{"compound": "zinc(II) selenide", "space_group": "R3m, #160", "system": "+1% isotropic strain within the (0001) plane", "method": "HSE06", "strain normal to the (0001) plane [%]": -0.592}
{"compound": "Cu2VZrGe4", "space_group": "P4mm, #99", "method": "PBEsol", "volume [Å³ per atom]": 14.9}
{"compound": "zinc-blende CdTe", "space_group": "F-43m", "system": "+2% biaxial strain in the (110) plane, other dimensions held", "method": "TASK", "theoretical band gap [eV]": 1.72, "experiment": "unstrained CdTe (β, F-43m): band gap = 1.44 eV (300 K)"}
{"compound": "GaAgPdBa", "space_group": "R3m, #160", "method": "HSE06", "lowest optical phonon at the zone centre (negative if imaginary) [cm⁻¹]": 52.66}
{"compound": "Mo5Si", "space_group": "Cmmm, #65", "method": "PET-OMat-S (machine-learned potential)", "highest zone-centre vibration of the computed cell [cm⁻¹]": 287.8}
{"compound": "ZnHg2PbS4", "space_group": "I-42m, #121", "system": "with the lattice vectors of CdHg2ZnS4", "method": "r2SCAN", "remark": "without LO-TO splitting", "highest zone-center phonon frequency [cm⁻¹]": 336}
{"compound": "yttrium hafnate", "space_group": "C2/m, #12", "method": "HSE06+BSE", "refractive index at 589 nm with excitons": 1.970}
{"compound": "Ca3SiO", "space_group": "Imma, #74", "system": "-1.2% strain applied along the [010] axis", "method": "ωB97X", "theoretical smallest direct gap [eV]": 3.967, "experiment": "unstrained Ca3SiO (Imma): band gap = 0.87 eV (powder, diffuse reflectance)"}
{"compound": "Ge3C", "space_group": "R3m, #160", "system": "under uniaxial strain of -2.25% in the [11-20] direction, other dimensions fixed", "method": "PBEsol", "resistivity at 300 K [μΩ cm]": 53.6}
{"compound": "FeLuBa2O6", "space_group": "Fm-3m, #225", "method": "HSE06", "remark": "not the ground state", "net magnetic moment [μB per atom]": 0.30}
{"compound": "PbGe4C", "space_group": "P3m1, #156", "system": "with the lattice vectors of SnGe4C", "method": "HSEsol", "density of states within about 0.2 eV of the Fermi level [states/eV per atom]": 0.144}
{"compound": "ordered AuInSe0.5S1.5", "space_group": "Cm, #8", "method": "PBEsol", "transverse speed of sound in a polycrystal [km/s]": 1.123, "elastic Debye temperature [K]": 126.9}
{"compound": "Ir3Nb2", "space_group": "Immm, #71", "method": "MACE-MPA-0 (machine-learned potential)", "bulk modulus [GPa]": 246}
{"compound": "GaNbTaB", "space_group": "Cm, #8", "method": "PET-OMat-S (machine-learned potential)", "bulk modulus [GPa]": 159}
{"compound": "PbHgLi2O4", "space_group": "I-42m, #121", "method": "SevenNet-0 (machine-learned potential)", "remark": "doubtful: it relaxed to a cell whose proportions differ from the given one's by over 8%", "shear modulus (Hill average) [GPa]": 19.75, "Young's modulus (Hill average) [GPa]": 52.98, "elastic constant C11 [GPa]": 94.76, "elastic constant C12 [GPa]": 56.77, "elastic constant C13 [GPa]": 50.54, "elastic constant C33 [GPa]": 49.71}
{"compound": "ordered HgSe0.5Te0.5", "space_group": "R3m, #160", "system": "+3% isotropic strain within the (11-20) plane", "method": "HISS", "energy relative to the unstrained cell [meV/atom]": 14.88, "mean in-plane stress, positive in tension [GPa]": 2.494}
{"compound": "Rb6OTe2", "space_group": "P-3m1", "method": "SevenNet-l3i5 (machine-learned potential)", "formation energy [eV per atom]": -1.02}
{"compound": "Ga3In3As2Sb4", "space_group": "P3m1, #156", "system": "with the lattice vectors of In3Al3As2Sb4", "method": "HSE06", "theoretical band gap [eV]": 0.00}
{"compound": "ZrV3C4", "space_group": "Pmm2", "method": "PBEsol", "bulk modulus [GPa]": 201}
{"compound": "SbInSe3", "space_group": "R3c, #161", "method": "EV93", "theoretical smallest direct gap [eV]": 0.977, "experiment": "SbInSe3 (Pnma): band gap = 0.92 eV (optical measurement)"}
{"compound": "ordered Hg0.25Zn0.75S0.75Te0.25", "space_group": "R3m, #160", "method": "SevenNet-l3i5 (machine-learned potential)", "volume [Å³ per atom]": 23.6}
{"compound": "Ga3Ru2Y", "space_group": "P6/mmm, #191", "method": "PET-MAD-S 1.6 (machine-learned potential)", "shear modulus (Hill average) [GPa]": 63.35, "Young's modulus (Hill average) [GPa]": 164.9, "elastic constant C11 [GPa]": 187.9, "elastic constant C12 [GPa]": 98.43, "elastic constant C13 [GPa]": 102.2, "elastic constant C33 [GPa]": 291.3}
{"compound": "alpha-dimagnesium tricarbide", "system": "-2.4% isotropic strain within the (001) plane", "method": "r2SCAN", "longest distance from C to its first shell of neighbours [Å]": 1.319, "strain normal to the (001) plane [%]": 2.216}
{"compound": "Ru3TiC2N2", "space_group": "I4/mmm, #139", "method": "HSE12s", "theoretical band gap [eV]": 0.00}
{"compound": "W4TiTa3", "space_group": "P4/mmm, #123", "method": "r2SCAN", "volume [Å³ per atom]": 16.6}
{"compound": "Al3Pt2W2Ti", "space_group": "P4mm, #99", "method": "r2SCAN", "formation energy [eV per atom]": -0.45}
{"compound": "In6BP4As3", "space_group": "R3m, #160", "method": "PBEsol", "volume [Å³ per atom]": 24.5}
{"compound": "MgGeN2", "space_group": "P3m1", "method": "PET-OMAD-S (machine-learned potential)", "bulk modulus [GPa]": 136}
{"compound": "GeSi7", "space_group": "P3m1", "method": "r2SCAN", "volume [Å³ per atom]": 20.4}
{"compound": "Sr2LuSbO6", "space_group": "C2/m", "method": "MS0", "formation energy [eV per atom]": -2.89}
{"compound": "Zn2CuAg", "space_group": "I-4m2, #119", "method": "PBEsol", "resistivity times mean free path, ρλ (in the basal plane) [10⁻¹⁶ Ω m²]": 7.726, "resistivity times mean free path, ρλ (along c) [10⁻¹⁶ Ω m²]": 12.67, "Poisson's ratio (Hill average)": 0.397}
{"compound": "CuPt4", "space_group": "I4/m", "system": "+1.6% biaxial strain in the (001) plane", "method": "r²SCAN-L", "density of states within about 0.2 eV of the Fermi level [states/eV per atom]": 1.244, "energy relative to the unstrained cell [meV/atom]": 3.021, "mean in-plane stress, positive in tension [GPa]": 2.030}